Simulation summary

According to r2SCAN+rVV10, K6U2Mo4O21 (#2) has a volume of 17.6 Å³ per atom. As measured, K6U2Mo4O21 (P-1) has a volume of 18.02 Å³/atom (diffraction).
According to r2SCAN meta-GGA, NaCuNb2O6 (#146) has a volume of 11.4 Å³ per atom.
According to HSE06 hybrid DFT, LiLaS2 (#65) has a volume of 23.9 Å³ per atom.
According to r2SCAN meta-GGA, FrCsSe2 (#160) has a volume of 48.7 Å³ per atom.
According to r2SCAN meta-GGA, CoAlO3 (R-3) has a volume of 8.5 Å³ per atom.
According to r2SCAN meta-GGA, Li6NbPS8 (#111) has a volume of 20.7 Å³ per atom.
According to r2SCAN+rVV10, Sr2CuAuAs2 (#25) has a volume of 23.4 Å³ per atom.
At the r2SCAN meta-GGA level, ScZr2P3 (P-3m1) shows a volume of 18.6 Å³ per atom.
According to r2SCAN+rVV10, Co2Se2ICl (Pmm2) has a volume of 21.4 Å³ per atom.
According to r2SCAN meta-GGA, ZrPO4 (I41/amd) has a volume of 11.5 Å³ per atom.
At the r2SCAN+U+rVV10 level, Ag2CoBr4 (I-42m) shows a volume of 29.1 Å³ per atom.
According to r2SCAN meta-GGA, AgTa(BO3)2 (#148) has a volume of 11.2 Å³ per atom.